DFT results

* Ba3TaN3 in Cmcm: PBEsol m_e* 0.33 m_0
* CrMn2Ni in #225, +1.2% isotropic strain within the (001) plane: MEAM (force field) average volume per atom 12.0 A^3/atom
* AgAlGeSe4 in I-4: LDA average volume per atom 23.5 A^3/atom
* zinc blende cadmium(II) telluride in #216, uniaxial [110] strain of +1.5%: Stillinger-Weber (force field) energy relative to the unstrained structure 1.261 meV/atom, axial stress under uniaxial loading (tensile positive) 0.798 GPa
* ordered In0.2Ga0.6Al0.2P in #44: PET-OMat-S (machine-learned potential) elastic Debye temperature θ_D 399.2 K
* AuNiY in #74: PBEsol longitudinal sound velocity v_l (polycrystalline) 4.264 km s⁻¹, S-wave velocity of the polycrystalline material 2.152 km s⁻¹, elastic Debye temperature θ_D 276.8 K
* Ag2Ga2Y in #139: mBEEF average volume per atom 19.6 A^3/atom
* β-elemental tin, uniaxial [110] strain of +1.5%: PBEsol average volume per atom 27.0 A^3/atom; vs lab value: unstrained Sn (I41/amd): volume 27.06 Å³/atom (298 K, diffraction)
* β′-molybdic anhydride, (001) biaxial strain, ε_∥ = +2%, ε_⊥ = 0: PBEsol (remark: doubtful) ε(0) 237.2; vs lab value: unstrained MoO3 (Pnma): static permittivity 35 (298 K)
* Rb2InAlS4 in P2/m: SevenNet-l3i5 (machine-learned potential) bulk elastic modulus 49 GPa
* Co2La2NiRh in #12: HSE12s (remark: doubtful: it relaxed to a cell whose proportions differ from the given one's by over 8%) net spin moment 0.68 Bohr magnetons per atom
* SiC (carborundum) in #136, +0.8% isotropic strain within the (001) plane: SCAN average volume per atom 10.9 A^3/atom; vs lab value: unstrained SiC (R3m): volume 10.35 Å³/atom (diffraction)
* AlIn5P4Sb2 in #156: r2SCAN+D4 average volume per atom 27.4 A^3/atom
* CaO2 (calcium dioxide) in #33: PBEsol mean κ_lat (T = 300 K) 7.153 W m⁻¹ K⁻¹, lattice thermal conductivity (κ_xx + κ_yy + κ_zz)/3 at room temperature with one isotope per element 7.206 W m⁻¹ K⁻¹
* ordered CaHf0.5Zr0.5GeO5 in #2: PBEsol (remark: doubtful: the cell and its end members may not have kept one structure) mixing enthalpy with respect to C2/c CaHfGeO5 and C2/c CaZrGeO5 0.005 meV/atom
* FePd5Ru2 in #139: r2SCAN (remark: not the ground state; doubtful) lowest optical phonon frequency at Γ (imaginary shown as negative) 97.00 1/cm
* 4Hb-TaS2 in P63/mmc: MS-B86bl electronic density of states near the Fermi level (within about 0.4 eV) 0.511 states/eV per atom
* ordered In0.8Ga0.2As0.6Sb0.4 in #160, under 3 GPa pressure: r2SCAN change in cell volume -5.038 %
* C3Si2Ti in #119, uniaxial [001] strain of -0.75%: PBEsol energy relative to the unstrained structure 0.496 meV/atom, axial stress under uniaxial loading (tensile positive) -1.774 GPa
* GaN (gallium mononitride) in #136: DD-r2SCANH computed E_g^dir 3.719 eV; vs lab value: GaN (hexagonal, P63mc): band gap 3.5 eV (0 K)
* C3Pb2Sn3 in #160: PET-MAD-S 1.6 (machine-learned potential) average volume per atom 22.3 A^3/atom
* CdMg2Te6Zn3 in #156: r2SCAN computed energy band gap 1.68 eV
* ordered SrZn2Al0.5In0.5Si in #5: HSE06 electronic density of states near the Fermi level (within about 0.2 eV) 0.186 states/eV per atom
* Ge3Ni4Ti in #229: r2SCAN+rVV10 average volume per atom 12.4 A^3/atom